{"formula": "Hf3MnCo2", "sg": "P-3m1, #164", "xc": "r²SCAN", "net moment [μB/atom]": 0.23}
{"formula": "NbF4", "sg": "I4/mmm", "case": "+3% biaxial strain in the (001) plane", "xc": "r²SCAN+D3(BJ)", "energy relative to the unstrained cell [meV/atom]": 22.82, "mean in-plane stress, positive in tension [GPa]": 8.556}
{"formula": "ZrNbP2", "sg": "P-6m2, #187", "case": "P = 5 GPa", "xc": "OFR2", "density of states within about 0.2 eV of the Fermi level [states/eV per atom]": 0.615, "mean Fermi velocity [10⁵ m/s]": 3.531}
{"formula": "MnPd3", "sg": "P63/mmc, #194", "xc": "HSE", "net moment [μB/atom]": 1.24}
{"formula": "magnesium boron nitride", "sg": "P4/mmm, #123", "xc": "HSE", "calculated smallest direct gap [eV]": 1.573}
{"formula": "W3Ta2TiAl2", "sg": "Pm, #6", "xc": "AM05", "remark": "doubtful: it includes the strain energy of another functional's geometry", "energy of formation [eV/atom]": -0.11}
{"formula": "CdAl4Sb4S", "sg": "R3m", "xc": "SevenNet-0 (machine-learned potential)", "lowest optical phonon at the zone centre (negative if imaginary) [cm⁻¹]": 29.49}
{"formula": "AuCu2GaTe4", "sg": "Amm2, #38", "xc": "HSE", "remark": "doubtful: it includes the strain energy of another functional's geometry", "energy relative to the I-42m order [meV/atom]": -15.94}
{"formula": "Fe2PtAgNi4", "sg": "P4/mmm, #123", "xc": "HISS", "calculated band gap [eV]": 0.00}
{"formula": "silica", "sg": "P21/c, #14", "case": "-2.25% biaxial strain in (100), no Poisson relaxation", "xc": "non-SCC DFTB (tight binding)", "energy relative to the unstrained cell [meV/atom]": 2.088, "mean in-plane stress, positive in tension [GPa]": -0.991}
{"formula": "ReWCr10", "sg": "P-1, #2", "xc": "HSEsol", "density of states within about 0.4 eV of the Fermi level [states/eV per atom]": 0.490}
{"formula": "Fr2P3", "sg": "Fmmm, #69", "xc": "GGA-PBEsol", "energy of formation [eV/atom]": -0.43}
{"formula": "AuSbO2", "sg": "R-3m, #166", "case": "-3% biaxial strain in (0001), no Poisson relaxation", "xc": "r²SCAN", "shortest distance from Sb to its first shell of neighbours [Å]": 2.277, "longest distance from Sb to its first shell of neighbours [Å]": 2.277}
{"formula": "Rb3TaTe4", "sg": "I-43m, #217", "case": "(001) in-plane biaxial strain of +3.6%", "xc": "MS1", "hole mass (harmonic mean over directions) [m_e]": 1.015, "energy relative to the unstrained cell [meV/atom]": 8.422, "mean in-plane stress, positive in tension [GPa]": 0.793}
{"formula": "gallium(III) sulfide", "sg": "I41md, #109", "case": "-2% [001] uniaxial strain", "xc": "r²SCAN", "volume [Å³/atom]": 24.0, "measured": "unstrained Ga2S3 (Cc): volume 21.34 Å³/atom (294 K, diffraction)"}
{"formula": "AlNbRu2Co2", "sg": "Imm2, #44", "xc": "r²SCAN", "energy of formation [eV/atom]": -0.07}
{"formula": "Ba2Cu2AsSbF2", "sg": "P4mm, #99", "case": "(001) in-plane biaxial strain of -2.4%", "xc": "PET-MAD-S 1.6 (machine-learned potential)", "volume [Å³/atom]": 21.4}
{"formula": "CsKOsO4", "sg": "I-4, #82", "xc": "r²SCAN", "lowest optical phonon at the zone centre (negative if imaginary) [cm⁻¹]": 59.68}
{"formula": "Rh2Co7Ni", "sg": "P3m1, #156", "case": "P = 20 GPa", "xc": "r²SCAN", "net moment [μB/atom]": 1.40}
{"formula": "COSe", "sg": "R3m, #160", "case": "(10-10) in-plane biaxial strain of +4.5%", "xc": "HSE06+D3", "calculated band gap [eV]": 5.40}
{"formula": "SrRu2Pb2", "sg": "I4/mmm", "case": "on the lattice of SrRu2Ge2", "xc": "MS2", "density of states within about 0.2 eV of the Fermi level [states/eV per atom]": 0.524}
{"formula": "ZrW2S8", "sg": "P-3m1", "xc": "r²SCAN+D3(BJ)", "volume [Å³/atom]": 25.4}
{"formula": "Cr4Ru", "sg": "I4/m, #87", "case": "(100) in-plane biaxial strain of -1%", "xc": "GGA-PBEsol", "volume [Å³/atom]": 11.5}
{"formula": "Co3CuNi4", "sg": "P4/mmm", "xc": "MACE-MPA-0 (machine-learned potential)", "volume [Å³/atom]": 11.1}